First-principles data

Q: What does rSCAN give for rhombohedral TlAg2PBr6 (R-3)?
A: The theoretical lowest direct bandgap is 2.186 eV.

Task: estimate the rSCAN result for VPt (Pm-3m).
Answer: near-Fermi-level density of states (DOS, window half-width ≈ 0.2 eV) 1.264 states/eV per atom and max. atomic spin moment ms 2.082 μ_B

Q: What does PBEsol+SOC give for tetragonal ZrCuGe (I4/mmm)?
A: The near-Fermi-level density of states (DOS, window half-width ≈ 0.2 eV) is 0.312 states/eV per atom.

Task: estimate the r2SCAN+D3(BJ)-ATM result for tetragonal MgGeBi2 (I-42d).
Answer: cell volume per atom 34 Å3/atom

Q: What does DFT-LDA give for monoclinic Ca4Mg2SbAsBi2 (Cm)?
A: The orientationally averaged effective hole mass (harmonic average) is 0.168 m_0.

Task: estimate the evGW0@PBEsol result for Sr2H4SeS3 (Cm) (-3% uniaxial strain along [001]).
Answer: theoretical lowest direct bandgap 5.422 eV

Task: estimate the r2SCAN meta-GGA result for tetragonal AlAg (P4mm).
Answer: cell volume per atom 16 Å3/atom
In experiments on AlAg (R-3m), the volume is 17.18 Å³/atom (diffraction).

Task: estimate the AM05 result for triclinic K2Se2P2TeS (P1) (remark: doubtful: it includes the strain energy of another functional's geometry).
Answer: energy relative to the composition-weighted average of KSePS and KSePTe in their Cc forms 10.22 meV/atom

Task: estimate the r2SCAN meta-GGA result for monoclinic Zn2Rb2OSeS (Cm).
Answer: formation energy from the elements -1.3 eV atom⁻¹

Task: estimate the EAM (force field) result for rhombohedral Al2Fe5 (R-3m).
Answer: bulk modulus B 142 GPa

Q: What does DFT-LDA give for rhombohedral AlGaN2 (R-3m) (under 12 GPa pressure)?
A: The theoretical bandgap is 2.6 eV.

Task: estimate the PBEsol+DMFT result for monoclinic Nb2La5O12 (C2/m).
Answer: max. long-lived d moment (PM state) 0.211 μ_B, largest instantaneous d-shell magnetic moment 1.413 μ_B and m*/m_band 1.358

Task: estimate the BLYP+D3(BJ) result for tetragonal Li2K2SeTe (P4mm).
Answer: cell volume per atom 25 Å3/atom

Q: What does r2SCAN meta-GGA give for orthorhombic Mo2WNbSi8 (Pmmm)?
A: The room-temperature resistivity is 25 micro-ohm cm.

Q: What does PET-OMat-S (machine-learned potential) give for tetragonal Ga4TiHf3Sb4 (I4mm)?
A: The cell volume per atom is 21 Å3/atom.

Task: estimate the DSH result for rhombohedral potassium niobate (ε_[1-100] = +1.5%, uniaxial).
Answer: theoretical bandgap 4.4 eV

Q: What does r2SCAN+D3(BJ) give for La2PBr2 (C2/m)?
A: The unit cell dimension a is 7.357 angstrom, the unit-cell parameter b is 4.254 angstrom, the unit-cell parameter c is 10.06 angstrom, the D_calc is 4.941 g/cm3, the mean NN distance is 3.002 angstrom and the mean nearest-neighbour (NN) distance of phosphorus for a coordination number of 6 is 2.950 angstrom.

Q: What does PET-OMat-S (machine-learned potential) give for tetragonal ZnCuV4 (P4/mmm)?
A: The cell volume per atom is 13 Å3/atom.

Task: estimate the SOGGA result for orthorhombic Ti3B4 (Immm).
Answer: near-Fermi-level density of states (DOS, window half-width ≈ 0.2 eV) 0.342 states/eV per atom

Q: What does PET-MAD-S 1.6 (machine-learned potential) give for trigonal CNb2 (P-3m1)?
A: The cell volume per atom is 14 Å3/atom.

Q: What does PET-MAD-S 1.6 (machine-learned potential) give for monoclinic InY5N6 (P2/m)?
A: The cell volume per atom is 14 Å3/atom.

Task: estimate the MACE-MPA-0 (machine-learned potential) result for BaSbO2Cl (Cmcm).
Answer: cell volume per atom 22 Å3/atom
Experiment gives it a volume of 20.63 Å³/atom (diffraction).

Q: What does r2SCAN meta-GGA give for orthorhombic Ni2TaZr3 (Fmm2)?
A: The room-temperature resistivity is 69 micro-ohm cm.

Q: What does TPSS give for V2MoN3 (R32)?
A: The theoretical bandgap is 0.0 eV.

Q: What does vdW-DF3-opt1 give for tetragonal AuZnSr2Ba2 (P-4m2)?
A: The near-Fermi-level density of states (DOS, window half-width ≈ 0.4 eV) is 1.146 states/eV per atom and the energy relative to the composition-weighted average of Sr4ZnAu and Ba4ZnAu in their P4/mmm forms is 2.024 meV/atom.

Q: What does PBEsol+DMFT give for tetragonal Pt2IrTi (P4/mmm)?
A: The max. long-lived d moment (PM state) is 0.000 μ_B, the largest instantaneous d-shell magnetic moment is 1.555 μ_B and the m*/m_band is 1.013.

Q: What does r2SCAN+SOC give for orthorhombic GaInCu2Se2S2 (Fmm2)?
A: The formation energy from the elements is -0.6 eV atom⁻¹.

Q: What does MGGAC give for rhombohedral Ga3GdO6 (R3) (ε_[0001] = -1.2%, uniaxial)?
A: The max. atomic spin moment ms is 6.795 μ_B.

Q: What does optPBE-vdW give for rhombohedral Cd5PbS6 (R3)?
A: The cell volume per atom is 28 Å3/atom.

Q: What does PBEsol+D3(BJ) give for B2BrI5 (Pm) (at 4 GPa)?
A: The cell volume per atom is 27 Å3/atom.

Task: estimate the PBEsol+DMFT result for Nb2Pt (I4/mcm).
Answer: max. long-lived d moment (PM state) 0.117 μ_B, largest instantaneous d-shell magnetic moment 1.750 μ_B and m*/m_band 1.116

Q: What does DFT-LDA give for tetragonal CoLi2Sr2O2S2 (I4/mmm) (ε_[001] = +0.75%, uniaxial)?
A: The near-Fermi-level density of states (DOS, window half-width ≈ 0.2 eV) is 0.355 states/eV per atom, the spin polarisation of the electronic states near the Fermi level is -68.81 % and the max. atomic spin moment ms is 1.580 μ_B.